{"compound": "orthorhombic barium disilicide", "space_group": "Pnma", "method": "HSE06", "theoretical largest gap near EF [eV]": 1.276, "theoretical occupied-unoccupied gap [eV]": 1.276, "experiment": "band gap = 1.3 eV (orthorhombic BaSi2 type, 300 K, indirect)"}
{"compound": "GaAlO3", "space_group": "Cm", "system": "Hg substituting for Ga (site 2 of 3), 1 in 9", "method": "rev-vdW-DF2", "theoretical largest gap near EF [eV]": 1.939, "theoretical occupied-unoccupied gap [eV]": 0.334, "experiment": "GaAlO3 (alloy, R-3c): band gap = 6.45 eV (film, XPS energy-loss onset)"}
{"compound": "TiP2S6", "space_group": "R3", "method": "LDA", "theoretical largest gap near EF [eV]": 1.163, "theoretical occupied-unoccupied gap [eV]": 1.163}
{"compound": "monoclinic ordered Ga0.25Al0.75Sb", "space_group": "Cc", "method": "BLYP", "theoretical largest gap near EF [eV]": 0.985, "theoretical occupied-unoccupied gap [eV]": 0.985}
{"compound": "monoclinic Be2Te3Zn", "space_group": "Cc", "method": "HSE06", "theoretical largest gap near EF [eV]": 2.767, "theoretical occupied-unoccupied gap [eV]": 2.767}
{"compound": "Cd3ZnSe4", "space_group": "P-43m", "system": "neutral Zn-on-Cd antisite, 32-atom cell", "method": "HSE06", "theoretical largest gap near EF [eV]": 1.659, "theoretical occupied-unoccupied gap [eV]": 1.659}
{"compound": "trigonal HgO (mercury(II) oxide)", "space_group": "P3221", "system": "Cd atom occupying a Hg lattice site, 1 of 12 replaced", "method": "GW (G0W0 from r²SCAN)", "theoretical largest gap near EF [eV]": 2.336, "theoretical occupied-unoccupied gap [eV]": 2.336, "experiment": "undoped HgO (montroydite, Pnma): band gap = 1.9 eV"}
{"compound": "orthorhombic ordered In0.25Al0.75P0.25As0.75", "space_group": "Pmm2", "system": "Mg atom occupying an In lattice site, 1 of 4 replaced", "method": "r2SCAN", "theoretical largest gap near EF [eV]": 1.525, "theoretical occupied-unoccupied gap [eV]": 0.000}
{"compound": "hexagonal perovskite Ba5Nb4O15", "system": "Hf atom occupying a Nb lattice site (3-fold site), 1 of 4 replaced", "method": "DD-RSH-CAM", "theoretical largest gap near EF [eV]": 3.007, "theoretical occupied-unoccupied gap [eV]": 0.000, "net magnetic moment of the simulation cell (spin only) [Bohr magnetons]": 1, "largest local spin magnetic moment μ_spin [Bohr magnetons]": 0.376, "experiment": "undoped Ba5Nb4O15 (P-3m1): band gap = 3.91 eV (powder, diffuse reflectance onset)"}
{"compound": "tetragonal MgC2 (magnesium acetylide)", "space_group": "P42/mnm", "system": "Ge atom occupying a Mg lattice site, 1 of 16 replaced", "method": "PBEsol", "remark": "doubtful", "theoretical largest gap near EF [eV]": 1.444}
{"compound": "Ca5ZnO6", "space_group": "C2/m", "method": "PBEsol0", "theoretical largest gap near EF [eV]": 5.774, "theoretical occupied-unoccupied gap [eV]": 5.774}
{"compound": "orthorhombic Al6AsP5", "space_group": "C222", "system": "Cd atom occupying an Al lattice site (next to 1 As and 3 P), 1 of 24 replaced", "method": "mBEEF", "theoretical largest gap near EF [eV]": 1.938, "theoretical occupied-unoccupied gap [eV]": 0.000}